trigonal Co2Fe3Mn [P-3m1, no. 164], biaxial ε∥ = +1.5%, (0001) plane / PET-OMat-S (machine-learned potential) / E(ε) − E(0) 5.882 meV/atom / mean in-plane stress (negative in compression) 5.332 GPa
LaPt5 [P6/mmm], +1.8% shear strain between [1-100] and [11-20] / PBE+SOC (remark: doubtful) / density of states N(E) averaged over approximately EF ± 0.2 eV 0.716 states/eV per atom
monoclinic AuCrO2 [C2/m, no. 12] / DFT (r2SCAN) / incompressibility 180 GPa
BaLiAgGeSe4 [I-4], +3% uniaxial strain along [001] / DFT (r2SCAN) / E(ε) − E(0) 2.056 meV/atom / longitudinal stress in uniaxial tension (+) or compression (−) 0.799 GPa
TaNbRu2 [P4/mmm], -3% biaxial strain in the (100) plane / PET-OMat-S (machine-learned potential) / E(ε) − E(0) 30.90 meV/atom / mean in-plane stress (negative in compression) -9.315 GPa
Cd5Hg3Te8 [Pm], +1.5% biaxial strain in the (010) plane / DFT-LDA / lattice parameter a 7.975 Å / cell length b 4.483 Å / lattice parameter c 15.14 Å / theoretical density 6.704 g cm⁻³ / average distance from each atom to its closest neighbor 2.797 Å / shortest Hg–neighbor distance in the first coordination shell 2.802 Å
tetragonal BaCaO4Ti [I4mm, no. 107] / rigid-ion Morse (force field) / lowest ω_opt(Γ) (< 0 if imaginary) 92.06 cm^-1
TiMoNb3Ru5 [Pm], +3% uniaxial strain along [100] / PW91 / density of states N(E) averaged over approximately EF ± 0.2 eV 0.738 states/eV per atom
K2GeF6 [P-3m1], +1.5% uniaxial strain along [0001] / DFT (PBEsol) (remark: doubtful) / orientationally averaged effective hole mass (harmonic average) 6.572 m₀
Ca4HfN4 [P-1], -1% biaxial strain in the (100) plane / DFT (r2SCAN) / longest N bond length in the first coordination shell 2.083 Å / ε⊥ (normal to the (100) plane) 0.885 %
rhombohedral Na3S3SbSe [R3m, no. 160], biaxial ε∥ = -0.75%, (0001) plane / MACE-MPA-0 (machine-learned potential) / V/N 25.0 Å³ per atom
trigonal AlCuTe2 [P3m1, no. 156] / DFT (PBEsol) / lowest ω_opt(Γ) (< 0 if imaginary) 35.11 cm^-1
trigonal Ge2O5Y2 [P-3m1, no. 164] / DFT (PBE) / calculated E_gap 0.59 eV
orthorhombic Ba2In2O5 [Ima2, no. 46] / optB88-vdW (remark: doubtful: it includes the strain energy of another functional's geometry) / enthalpy of formation -2.37 eV atom⁻¹
orthorhombic Al3As2GaSb2 [Cmm2, no. 35], biaxial ε∥ = +2.4%, (001) plane / HSE06@PBE / calculated E_gap 0.92 eV
Zn2SeTe [Pm], -1.5% biaxial strain in the (001) plane / HSE06@PBE / calculated E_gap 1.89 eV; vs expt.: unstrained ZnSe0.5Te0.5 (alloy, F-43m): band gap = 2.3 eV
La2FeP2Se [P-6m2] / DFT-LDA / density of states N(E) averaged over approximately EF ± 0.2 eV 0.635 states/eV per atom / spin polarization P close to the Fermi level -99.76 % / maximum site-projected spin moment 3.423 μB
orthorhombic NiSi2Zr [Pmn2_1, no. 31], biaxial ε∥ = -0.5%, (010) plane / DFT (PBEsol) / density of states N(E) averaged over approximately EF ± 0.2 eV 0.296 states/eV per atom / E(ε) − E(0) 0.583 meV/atom / mean in-plane stress (negative in compression) -1.371 GPa
monoclinic HfSi4Ti3 [P2_1/m, no. 11], P21/m ordering, 40% unlike pairs / DFT (r2SCAN) / theoretical density 5.882 g cm⁻³ / average distance from each atom to its closest neighbor 2.497 Å / lattice parameter a 5.058 Å / cell length b 3.667 Å / lattice parameter c 13.22 Å / angle β between the conventional lattice vectors a and c 90.51 °
monoclinic CO2 [Cc, no. 9] / DFT (PBE) / V/N 8.1 Å³ per atom; vs expt.: CO2 (Pa-3): volume = 14.82 Å³/atom (150 K, diffraction)
trigonal B2NP [P3m1, no. 156] / GFN1-xTB (tight binding) / lowest ω_opt(Γ) (< 0 if imaginary) -134.1 cm^-1
tetragonal perovskite O3RuSr [I4/mcm, no. 140], +2% [110] uniaxial strain / DFT (PBE) / V/N 12.6 Å³ per atom; vs expt.: unstrained O3RuSr (Pnma): volume = 12.08 Å³/atom (diffraction)
rhombohedral BC2Ta [R3m, no. 160] / DFT (PBE) / theoretical density 8.519 g cm⁻³ / average distance from each atom to its closest neighbor 1.797 Å / lattice parameter a 3.091 Å / lattice parameter c 15.25 Å / average nearest-neighbor distance at the 4-coordinate Ta site 2.040 Å
orthorhombic C4GeSi5 [Imm2, no. 44], -2% [010] uniaxial strain / DFT (r2SCAN) / longest Si bond length in the first coordination shell 1.934 Å / mean transverse strain ε_trans 0.445 %
CGeTi2 MAX phase, -2.25% [0001] uniaxial strain / PET-OMat-S (machine-learned potential) / V/N 13.3 Å³ per atom
cubic AlMo6Pt [Pm-3, no. 200] / PET-OMAD-S (machine-learned potential) / enthalpy of formation -0.22 eV atom⁻¹
Pb2HfTiO6 [P4/mmm] / DFT (PBEsol) / orientationally averaged effective hole mass (harmonic average) 0.431 m₀
rhombohedral AlBi2FeO6 [R-3, no. 148], biaxial ε∥ = -2%, (0001) plane / DFT (PBEsol) (remark: doubtful) / effective mass of electrons 2.81 m₀
tetragonal AlCdGaS4 [I-4, no. 82], biaxial ε∥ = -1%, (110) plane / MACE-MPA-0 (machine-learned potential) / V/N 23.0 Å³ per atom
monoclinic CdMg2O6Zn3 [Cm, no. 8] / DFT-LDA / effective mass of electrons 0.20 m₀
cubic GeNb3 [Pm-3m, no. 221] / DFT (PBEsol) / theoretical density 8.773 g cm⁻³ / average distance from each atom to its closest neighbor 2.865 Å / lattice parameter a 4.051 Å / average nearest-neighbor distance at the 12-coordinate Ge site 2.865 Å; vs expt.: GeNb3 (β-W type, Pm-3n): density = 8.47 g/cm³ (X-ray density)
rhombohedral CaO2Zn [R3m, no. 160] / DFT (PBEsol) / incompressibility 100 GPa